First-principles data

We ran SevenNet-l3i5 (machine-learned potential) on NaFeF3 (sodium iron trifluoride) [Pnma] and found that its volume is 12.7 Å³ per atom. In experiments on NaFeF3 (Cmcm), the volume is 11.95 Å³/atom (300 K, diffraction).
When Th4CuAg3As4O4 [I-42m] is calculated with DFT (r2SCAN), the volume is 17.9 Å³ per atom.
When Ge8Sc3Y [C222] is calculated with DFT-PBEsol, the volume is 19.7 Å³ per atom.
We ran PET-OMat-S (machine-learned potential) on LaNiCu2 [R3m] and found that its volume is 18.2 Å³ per atom.